Calculated properties

HSE06+D3(BJ) run on β-V2O5 (P2_1/m, No. 11) finished: computed smallest valence-to-conduction band gap at the same k-point = 3.341 eV [lab value: V2O5 (Pmmn): smallest direct gap = 2.3 eV (powder, diffuse reflectance)]
HSE06 run on Rb2TiCl2I4 (C2/m, No. 12) finished: computed smallest valence-to-conduction band gap at the same k-point = 2.087 eV, directionally averaged hole effective mass (harmonic mean) = 1.305 m_e
HSE06+D3(BJ) run on ordered In0.5Ga0.5Te (R3m, No. 160) finished: computed smallest valence-to-conduction band gap at the same k-point = 1.047 eV
LDA run on SnO (tin oxide) (Pmn2_1, No. 31), +2.4% shear strain between [100] and [001] finished: computed smallest valence-to-conduction band gap at the same k-point = 1.921 eV [lab value: unstrained SnO (P4/nmm): smallest direct gap = 2.27 eV]